Computed values

DFT-PBEsol predicts that Pb2HfTiO6 (Fm-3m) has a lattice parameter a of 8.041 Å, a volumetric mass density of 9.412 g/cm³ and a mean distance to the closest neighbouring atom of 2.143 Å.
MACE-MPA-0 (machine-learned potential) predicts that rock-salt SnTe (Fm-3m) has a V/N of 32.7 Å^3/atom. In experiments on it, the volume is 31.55 Å³/atom (diffraction).
DFT-PBE gives K2ZrMoO6 (P4/mmm) (at 8 GPa) a V/N of 13.0 Å^3/atom.
DFT-PBEsol gives Cs4SnS4 (P-43m) an effective mass of electrons of 0.52 m_e.
PET-OMAD-S (machine-learned potential) gives Rb2AgInBr6 (Fm-3m) (fixed Cs2AgInBr6 cell) a K0 of 24 GPa.
DFT-PBEsol gives GeTiCSn (P3m1) (fixed GeSiCSn cell) a mean carrier speed at the Fermi energy of 1.933 10⁵ m/s.
DFT-PBEsol gives NaMgAs (P4/nmm) (remark: doubtful) a total (electronic + ionic) dielectric constant of 16.9.
DFT-PBE predicts that IrCo2Al6 (P4/mmm) (at 4 GPa) has a lattice parameter a of 4.129 Å, a lattice parameter c of 8.070 Å, a volumetric mass density of 5.697 g/cm³, a mean distance to the closest neighbouring atom of 2.450 Å and an average of the 10 shortest interatomic distances from the Ir site of 2.555 Å.
DFT-PBEsol gives CsCl-type MnPd (remark: not the ground state; doubtful) a mean carrier speed at the Fermi energy of 4.976 10⁵ m/s.
DFT-r2SCAN gives KSbS2 (C2/c) (shear strain of +1.12% between the [001] and [010] directions) a computed lowest direct bandgap of 1.903 eV. In experiments on unstrained KSbS2 (C2/c), the band gap is 1.67 eV (polycrystal, 300 K, database entry flagged as not calculated).
MACE-MPA-0 (machine-learned potential) predicts that Hf3SnO8 (I-42m) has a V/N of 11.4 Å^3/atom.
DFT-PBE gives ScN (F-43m) (fixed GaN cell) a mean distance to the closest neighbouring atom of 1.971 Å and an average of the 4 shortest interatomic distances from the Sc site of 1.971 Å.
DFT-PBE gives 3C-SiC a polycrystalline P-wave velocity of 12.06 km/s, a transverse elastic wave velocity in the polycrystal of 7.663 km/s and a Debye temperature (elastic) of 1146 K. Experimentally, SiC (F-43m) has a longitudinal speed of sound of 11.2 km/s (cubic) and a Debye temperature of 1200 K (3C, 300 K). Experimentally, SiC (phase not stated) has a transverse speed of sound of 7.54 km/s (ceramic, armour-grade tile, density 3.152 g/cm3, ultrasonic).
DFT-PBEsol gives Na2As2SnS6 (P-3) an enthalpy of formation of -0.56 eV per atom.
DFT-PBE predicts that TiN (P6_3/mmc) (fixed ZrN cell) has a density of states within about 0.2 eV of the Fermi energy of 0.509 states/eV per atom.
DFT-PBE predicts that RuNi2Cu2 (I4/mmm) has a density of states within about 0.2 eV of the Fermi energy of 1.312 states/eV per atom, a spin polarization near EF of -44.84 % and a highest spin moment of any atom of 0.508 μB.